Ag6SiCrO8 [R3]; DFT-PBE; density 5.854 g/cm³; mean distance to the nearest neighbour 1.855 Å; lattice constant a 9.126 Å; lattice constant c 10.09 Å; mean distance from the Cr site to its 4 nearest neighbours 1.678 Å
TaNb3Sb4 [Pmm2]; DFT-PBE; density 9.171 g/cm³; mean distance to the nearest neighbour 2.805 Å; lattice constant a 3.730 Å; lattice constant b 3.744 Å; lattice constant c 12.28 Å; mean distance from the Sb site to its 6 nearest neighbours 2.813 Å
MnFeCu$_3$Ni$_3$ [No. 115]; DFT-PBEsol; density 8.851 g/cm³; mean distance to the nearest neighbour 2.498 Å; lattice constant a 3.549 Å; lattice constant c 7.112 Å; mean distance from the Cu site to its 12 nearest neighbours 2.508 Å
K$_2$ZrWO$_6$ [No. 123]; DFT-PBEsol; density 5.646 g/cm³; mean distance to the nearest neighbour 2.130 Å; lattice constant a 4.025 Å; lattice constant c 8.157 Å; mean distance from the Zr site to its 6 nearest neighbours 2.079 Å
L12 MgAg$_3$ [No. 221], (001) plane strained biaxially by +1.5%; DFT-PBEsol; density 8.423 g/cm³; mean distance to the nearest neighbour 2.879 Å; shortest distance from Mg to its first shell of neighbours 2.879 Å; longest distance from Mg to its first shell of neighbours 2.928 Å; strain normal to the (001) plane -1.922 %
zinc-blende HgS; DFT-PBEsol; density 7.625 g/cm³; mean distance to the nearest neighbour 2.543 Å; lattice constant a 5.874 Å; mean distance from the Hg site to its 4 nearest neighbours 2.543 Å; vs experiment: density = 7.73 g/cm³ (β (black), powder), a = 5.85 Å (zincblende, 300 K)
V$_2$MnCoBi$_2$ [No. 160]; DFT-PBE; density 9.920 g/cm³; mean distance to the nearest neighbour 2.499 Å; lattice constant a 4.268 Å; lattice constant c 20.18 Å; mean distance from the Bi site to its 4 nearest neighbours 2.585 Å
VSiCSn [No. 156]; rev-vdW-DF2; density 5.431 g/cm³; mean distance to the nearest neighbour 2.224 Å; lattice constant a 3.163 Å; lattice constant c 22.20 Å; mean distance from the V site to its first shell of neighbours 2.550 Å
ScNi2Si2 [I4/mmm]; DFT-PBEsol; density 5.348 g/cm³; mean distance to the nearest neighbour 2.382 Å; lattice constant a 3.776 Å; lattice constant c 9.517 Å; mean distance from the Sc site to its 18 nearest neighbours 3.043 Å; vs experiment: a = 3.806, c = 9.579 Å (tetragonal)
Ru$_3$Co$_6$Ag$_5$ [No. 156]; DFT-PBEsol; density 10.66 g/cm³; mean distance to the nearest neighbour 2.523 Å; lattice constant a 2.667 Å; lattice constant c 30.26 Å; mean distance from the Ag site to its 12 nearest neighbours 2.751 Å
Au$_2$SbBi [No. 123]; DFT (LDA); density 13.42 g/cm³; mean distance to the nearest neighbour 2.797 Å; lattice constant a 5.436 Å; lattice constant c 3.034 Å; mean distance from the Au site to its 4 nearest neighbours 2.876 Å
RhRu2Al3 [P-3m1]; DFT-PBE; density 7.912 g/cm³; mean distance to the nearest neighbour 2.594 Å; lattice constant a 4.243 Å; lattice constant c 5.196 Å; mean distance from the Ru site to its 8 nearest neighbours 2.597 Å
BiVSi2S2 [P4mm]; DFT-PBE; density 5.923 g/cm³; mean distance to the nearest neighbour 2.577 Å; lattice constant a 3.591 Å; lattice constant c 8.265 Å; mean distance from the Bi site to its 9 nearest neighbours 3.008 Å
CuPt$_7$ [No. 225], uniaxially strained by +0.5% along [110]; DFT-PBEsol; density 20.23 g/cm³; mean distance to the nearest neighbour 2.744 Å; shortest distance from Pt to its first shell of neighbours 2.744 Å; longest distance from Pt to its first shell of neighbours 2.760 Å; mean transverse strain -0.178 %; vs experiment: unstrained CuPt7 (kitagohaite, Ca7Ge type, Fm-3m): density = 19.958 g/cm³ (calculated from X-ray cell)
Pb2CoZnSe4 [P4/mmm]; DFT-PBEsol; density 6.460 g/cm³; mean distance to the nearest neighbour 2.485 Å; lattice constant a 4.621 Å; lattice constant c 10.29 Å; mean distance from the Se site to its first shell of neighbours 2.295 Å
Sr$_2$ZrTiO$_6$ [No. 25]; DFT-PBEsol; density 5.267 g/cm³; mean distance to the nearest neighbour 2.116 Å; lattice constant a 4.027 Å; lattice constant b 5.663 Å; lattice constant c 5.672 Å; shortest distance from Ti to another atom 1.910 Å
Pb2FeO3 [Immm]; DFT-PBE; density 9.037 g/cm³; mean distance to the nearest neighbour 2.161 Å; lattice constant a 3.688 Å; lattice constant b 3.920 Å; lattice constant c 13.17 Å; mean distance from the Fe site to its 4 nearest neighbours 1.931 Å
B2 SiRu, (001) plane strained biaxially by +1.6%; DFT-PBEsol; density 8.509 g/cm³; mean distance to the nearest neighbour 2.540 Å; shortest distance from Ru to its first shell of neighbours 2.540 Å; longest distance from Ru to its first shell of neighbours 2.540 Å; strain normal to the (001) plane -0.820 %; vs experiment: unstrained SiRu (β, B2, Pm-3m): density = 8.5 g/cm³
Ti$_3$SiO$_8$ [No. 148]; DFT-PBEsol; density 4.634 g/cm³; mean distance to the nearest neighbour 1.853 Å; lattice constant a 6.632 Å; lattice constant c 8.458 Å; mean distance from the Ti site to its 6 nearest neighbours 1.991 Å
Pb$_2$ZrNbO$_6$ [No. 99]; DFT-PBEsol; density 8.253 g/cm³; mean distance to the nearest neighbour 2.084 Å; lattice constant a 5.774 Å; lattice constant c 4.192 Å; shortest distance from Pb to another atom 2.543 Å
Li$_3$As [No. 194]; DFT-PBE; density 2.468 g/cm³; mean distance to the nearest neighbour 2.551 Å; lattice constant a 4.368 Å; lattice constant c 7.797 Å; mean distance from the As site to its 11 nearest neighbours 2.707 Å; vs experiment: density = 2.45 g/cm³ (Na3As type, X-ray density), a = 4.39, c = 7.81 Å (Na3As type)
HgCuBr$_2$ [No. 115]; PBE+D3(BJ); density 6.833 g/cm³; mean distance to the nearest neighbour 2.833 Å; lattice constant a 3.992 Å; lattice constant c 6.466 Å; mean distance from the Hg site to its 8 nearest neighbours 2.833 Å
wurtzite GaP; DFT (LDA); density 4.258 g/cm³; mean distance to the nearest neighbour 2.334 Å; lattice constant a 3.802 Å; lattice constant c 6.272 Å; mean distance from the P site to its 4 nearest neighbours 2.336 Å; vs experiment: GaP (P63mc): a = 3.839, c = 6.34 Å (nanostructure, powder X-ray diffraction); GaP (zincblende, F-43m): density = 4.13 g/cm³ (300 K)
Au$_2$HgSiTe$_4$ [No. 121]; DFT-r2SCAN; density 7.596 g/cm³; mean distance to the nearest neighbour 2.644 Å; lattice constant a 6.354 Å; lattice constant c 12.27 Å; mean distance from the Au site to its 4 nearest neighbours 2.724 Å